Cu2GaAlTe4 (space group #82), Hg replacing Ga (HgGa), 1 out of 4 | HSE06 | computed maximum bandgap in the neighbourhood of the Fermi energy: 1.308 eV | computed energy separation between the highest filled and lowest empty states: 0.000 eV; vs lab value: Cu2GaAlTe4 (alloy, I-42d): band gap = 1.45 eV (nanostructure)
ordered ZnS0.5Se0.5 (space group #6), neutral Se-on-S antisite defect (SeS) (site 3 of 4), 32-atom supercell | GGA-PBEsol | computed maximum bandgap in the neighbourhood of the Fermi energy: 1.491 eV | computed energy separation between the highest filled and lowest empty states: 1.491 eV
Cd5Hg2S6Se (space group #44), neutral Cd-on-Hg antisite defect (CdHg) (next to 4 S), 28-atom supercell | r²SCAN | computed maximum bandgap in the neighbourhood of the Fermi energy: 0.823 eV | computed energy separation between the highest filled and lowest empty states: 0.823 eV
rhombohedral β-CuCNS, Se replacing S (SeS), 1 out of 8 | LC-ωPBE | computed maximum bandgap in the neighbourhood of the Fermi energy: 8.310 eV | computed energy separation between the highest filled and lowest empty states: 8.310 eV; vs lab value: undoped CuCNS (beta, hexagonal (rhombohedral), R3m): band gap = 3.6 eV (powder, UV-visible absorption)